DFT results

Q: What does PBEsol give for ZrMnO4 (P21/c)?
A: The V/N is 10.8 Å³ per atom.

Q: What does HSE06+D3 give for CSe₂ (Cmce) (at 0.5 GPa)?
A: The V/N is 29.8 Å³ per atom.

Task: estimate the LDA result for Sn₃TiS₆Se₂ (C2).
Answer: V/N 22.3 Å³ per atom

Q: What does PBEsol give for anatase HfO₂ (I4₁/amd)?
A: The V/N is 13.7 Å³ per atom.
Experimentally, HfO2 (P21/c) has a volume of 11.53 Å³/atom (diffraction).

Task: estimate the WC result for RuLa₃Mg (Pm-3m).
Answer: V/N 33.0 Å³ per atom

Q: What does PET-OMat-S (machine-learned potential) give for AlCoU (P-62m) (biaxial ε∥ = +2.25%, (0001) plane)?
A: The V/N is 17.0 Å³ per atom.

Q: What does PET-OMat-S (machine-learned potential) give for AlNiCo₂ (Fm-3m)?
A: The V/N is 11.3 Å³ per atom.

Task: estimate the r2SCAN+D3(BJ) result for Ru₂La₃Ge₃ (C2/m) (biaxial ε∥ = -2%, (010) plane).
Answer: V/N 22.4 Å³ per atom

Q: What does r2SCAN+D3(BJ) give for C₈H₇NO₂ (P2₁)?
A: The V/N is 9.4 Å³ per atom.
When it is measured, the volume is 9.86 Å³/atom (110 K, diffraction).

Q: What does HSE06 give for In₃AgAu₃Sb₂ (I-4m2) (biaxial ε∥ = -1%, (110) plane)?
A: The V/N is 24.0 Å³ per atom.

Q: What does GAM give for Sn₄CuPd₂ (R-3m) (biaxial ε∥ = +3%, (11-20) plane)?
A: The V/N is 22.9 Å³ per atom.

Task: estimate the r²SCAN result for SnTi₂BaO₆ (P4/mmm).
Answer: V/N 12.4 Å³ per atom

Q: What does HSE06 give for TaBaO₃ (Pm-3m)?
A: The V/N is 13.6 Å³ per atom.

Task: estimate the rev-vdW-DF2 result for Ga₂S₂Te (R-3m) (biaxial ε∥ = -1%, (0001) plane).
Answer: V/N 21.5 Å³ per atom

Task: estimate the PBEsol result for CuLuO₂ (R-3m).
Answer: V/N 14.4 Å³ per atom

Task: estimate the rVV10 result for AlInMgTe₄ (I-4).
Answer: V/N 34.7 Å³ per atom

Task: estimate the PBEsol result for Au3Sn (Fm-3m).
Answer: V/N 18.7 Å³ per atom

Q: What does PBEsol give for Ni₁₀Mn (C2/m)?
A: The V/N is 10.5 Å³ per atom.

Q: What does PET-OMat-S (machine-learned potential) give for Au₅Cr (C2/m) (-2% [001] uniaxial strain)?
A: The V/N is 17.3 Å³ per atom.

Q: What does PET-OMat-S (machine-learned potential) give for Pd₂MoTi₃ (P-3m1) (at 12 GPa)?
A: The V/N is 14.8 Å³ per atom.

Q: What does PBEsol give for MnB₄ (Pnnm) (+0.75% [001] uniaxial strain)?
A: The V/N is 7.1 Å³ per atom.
In the lab, unstrained MnB4 (C2/m) shows a volume of 7.33 Å³/atom (diffraction).

Task: estimate the CHGNet 0.3.0 (machine-learned potential) result for Fe₃ScSr₂O₉ (P-3m1).
Answer: V/N 11.7 Å³ per atom

Task: estimate the r2SCAN+rVV10 result for TaRu2Co (Pmm2).
Answer: V/N 13.5 Å³ per atom

Task: estimate the PBEsol result for InAg (Pm-3m).
Answer: V/N 20.0 Å³ per atom